DFT results

Within MGGAC, Co₃Si (space group Pm3̄m) ((111) in-plane biaxial strain of +1.5%, no out-of-plane cell relaxation) is found to have a magnetic moment of 0.97 μB per atom.

BaCu₃O₄ (space group Cmmm) (+4.5% uniaxial strain parallel to [001]) was studied in DFT-PBEsol, where its magnetic moment equals 0.05 μB per atom.

NbNi (space group P4/mmm) (lattice parameters set to VNi values) was studied in MS2, where its magnetic moment equals 0.02 μB per atom.

Within DFT-HSE06, ErScO₂ (space group R3̄m) is found to have a magnetic moment of 0.68 μB per atom.

Within DFT-r2SCAN, FeCo₂Mg₄ (space group I4/mmm) (lattice parameters set to FeCo₂Al₄ values) is found to have a magnetic moment of 0.44 μB per atom.

Co₂MnIn (space group Fm3̄m) was studied in DFT-r2SCAN, where its magnetic moment equals 1.47 μB per atom.

half-Heusler ErPtBi (lattice parameters set to ErPtSb values) was studied in SOGGA11, where its magnetic moment equals 0.92 μB per atom.

MnLi₅ (space group Cmmm) was studied in DFT-PBEsol (remark: not the ground state), where its magnetic moment equals 0.67 μB per atom.

Within DFT-PBEsol, Fe₅Ni (space group P4/mmm) (+3% uniaxial strain parallel to [001]) (remark: not the ground state) is found to have a magnetic moment of 2.04 μB per atom.

BaFeO₃ (space group Pm3̄m) was studied in PBEsol+SOC, where its magnetic moment equals 0.69 μB per atom. Measurements on it find a saturation moment per atom of 0.7 μB (cubic perovskite, powder, in a saturating field, magnetisation).

CoGaGe (space group P4/nmm) was studied in DFT-r2SCAN, where its magnetic moment equals 0.22 μB per atom.

CaEuPdPtGe₆ (space group Amm2) was studied in PBEsol+U, where its magnetic moment equals 0.70 μB per atom.

Within DFT-r2SCAN, MnGeF6 (space group P-1) is found to have a magnetic moment of 0.00 μB per atom.

Ti₃CuZn₂ (space group P4/mmm) was studied in DFT-r2SCAN (remark: doubtful), where its magnetic moment equals 0.46 μB per atom.

Zr2VFe3 (space group R-3m) (at 8 GPa) was studied in DFT (LDA) (remark: doubtful: the result may owe much to the strain of another method's geometry), where its magnetic moment equals 0.43 μB per atom.

Within DFT-r2SCAN, Mn₃CrAl₂B₄ (space group Cm) is found to have a magnetic moment of 0.10 μB per atom.